Simulation summary

At the r2SCAN level, TiS₂ (titanium disulphide) in P4₂/mnm (at 6 GPa) (remark: without LO-TO splitting) shows a highest zone-center phonon frequency of 438 cm⁻¹.

At the PET-OMAD-S (machine-learned potential) level, titanium germanide (TiGe₃) in I4/mmm (remark: without LO-TO splitting) shows a highest zone-center phonon frequency of 223 cm⁻¹.

At the PBEsol level, MgAuZn₂ intermetallic in I4/mmm (remark: without LO-TO splitting) shows a highest zone-center phonon frequency of 267 cm⁻¹.

At the r2SCAN+D3(BJ) level, ordered In₀.₂₅Ga₀.₇₅Te₀.₅S₀.₅ in P3m1 (at 6 GPa) (remark: without LO-TO splitting) shows a highest zone-center phonon frequency of 335 cm⁻¹.

According to PBEsol, molybdenum zinc antimonide (MoZnSb) in I4mm (remark: without LO-TO splitting) has a highest zone-center phonon frequency of 201 cm⁻¹.

At the LDA level, copper zirconium chloride (Cu₂ZrCl₆) in R-3 (remark: without LO-TO splitting) shows a highest zone-center phonon frequency of 331 cm⁻¹.

According to Tersoff (force field), Si₅C in P3m1 (-0.8% biaxial strain in the (0001) plane) (remark: without LO-TO splitting) has a highest zone-center phonon frequency of 841 cm⁻¹.

According to r2SCAN, Ga₃AlB₃N₇ in R3m (at 4 GPa) (remark: without LO-TO splitting) has a highest zone-center phonon frequency of 1228 cm⁻¹.

According to PBEsol, Nb₃Ru intermetallic in Fm-3m (remark: without LO-TO splitting) has a highest zone-center phonon frequency of 236 cm⁻¹.

According to PBEsol, rhombohedral lanthanum aluminium oxide (-1.5% biaxial strain in the (0001) plane) (remark: without LO-TO splitting) has a highest zone-center phonon frequency of 783 cm⁻¹.

According to MACE-MPA-0 (machine-learned potential), gallium aluminum bismuth arsenide (Ga₃AlBi₃As) in Pm (on the lattice of Ga3AlSb3As) (remark: without LO-TO splitting) has a highest zone-center phonon frequency of 334 cm⁻¹.

In experiments on unstrained Bi2Te3 (R-3m), the highest zone-centre phonon is 134 cm⁻¹ (single crystal, 298 K, A1g Raman mode, bulk, Raman spectroscopy). At the SevenNet-l3i5+D3(BJ) (machine-learned potential) level, tellurobismuthite (dibismuth tritelluride) (+3% uniaxial strain along [11-20]) (remark: without LO-TO splitting) shows a highest zone-center phonon frequency of 137 cm⁻¹.

According to MACE-MPA-0 (machine-learned potential), barium copper nickel germanide (Ba₂CuNiGe₆) in Amm2 (remark: without LO-TO splitting) has a highest zone-center phonon frequency of 193 cm⁻¹.

At the PET-OMAD-S (machine-learned potential) level, Zr₂AgIn intermetallic in Pmmm (remark: without LO-TO splitting) shows a highest zone-center phonon frequency of 208 cm⁻¹.

According to PBEsol, AuLiCuPSe₄ in I-4 (+0.5% uniaxial strain along [001]) (remark: without LO-TO splitting) has a highest zone-center phonon frequency of 378 cm⁻¹.

At the SG4 level, Ga₃BP₄ in Amm2 (remark: without LO-TO splitting) shows a highest zone-center phonon frequency of 621 cm⁻¹.

According to HSEsol, Ta₃Rh intermetallic in Fm-3m (remark: without LO-TO splitting) has a highest zone-center phonon frequency of 202 cm⁻¹.

At the PBEsol level, scandium aluminum tungsten oxide (ScAlWO₆) in P-31c (remark: without LO-TO splitting) shows a highest zone-center phonon frequency of 812 cm⁻¹.

At the PET-MAD-S 1.6 (machine-learned potential) level, Sn₃S₂Se in Immm (remark: without LO-TO splitting) shows a highest zone-center phonon frequency of 184 cm⁻¹.

When SiSe2 (bulk chain structure of edge-sharing tetrahedra, Ibam) is measured, the highest zone-centre phonon is 515 cm⁻¹ (Raman). According to HSE06, SiSe₂ (silicon(IV) selenide) in Ibam (remark: without LO-TO splitting) has a highest zone-center phonon frequency of 505 cm⁻¹.

At the PBEsol level, Ga3Al2P3As2 in Imm2 (on the lattice of In3Al2P3As2) (remark: without LO-TO splitting) shows a highest zone-center phonon frequency of 383 cm⁻¹.

At the optB86b-vdW level, Pt₃Al intermetallic in Pm-3m (remark: without LO-TO splitting) shows a highest zone-center phonon frequency of 214 cm⁻¹.

According to MACE-MPA-0 (machine-learned potential), CdMnSe2 in Pmm2 (remark: not the ground state; without LO-TO splitting) has a highest zone-center phonon frequency of 200 cm⁻¹.

At the r2SCAN level, copper bismuth telluride (CuBiTe) in Pmn2₁ (remark: without LO-TO splitting) shows a highest zone-center phonon frequency of 165 cm⁻¹.

At the PBEsol level, ordered Ta₀.₅Nb₀.₅Au in P4/mmm (remark: without LO-TO splitting) shows a highest zone-center phonon frequency of 196 cm⁻¹.

At the PBEsol level, lanthanum nickel aluminum germanide (LaNiAl₄Ge₂) in R-3m (+2% biaxial strain in the (0001) plane, other dimensions held) (remark: without LO-TO splitting) shows a highest zone-center phonon frequency of 320 cm⁻¹.

At the HSEsol level, potassium bismuth selenide (K₃BiSe₄) in Cmmm (remark: without LO-TO splitting) shows a highest zone-center phonon frequency of 191 cm⁻¹.

According to PET-MAD-S 1.6 (machine-learned potential), scandium thallium indium telluride (Sc₃Tl₂InTe₆) in C2/m (remark: without LO-TO splitting) has a highest zone-center phonon frequency of 228 cm⁻¹.

At the HISS+SOC level, La2AsBi in R-3m (remark: without LO-TO splitting) shows a highest zone-center phonon frequency of 148 cm⁻¹.

According to PET-OMAD-S (machine-learned potential), BaAgP in P63/mmc (remark: without LO-TO splitting) has a highest zone-center phonon frequency of 223 cm⁻¹.

At the PBEsol level, Hf₂CSe in R-3m (remark: without LO-TO splitting) shows a highest zone-center phonon frequency of 585 cm⁻¹.

According to PBEsol, Cu2HgSiSeTe3 in Cm (-3.6% uniaxial strain along [100]) (remark: without LO-TO splitting) has a highest zone-center phonon frequency of 372 cm⁻¹.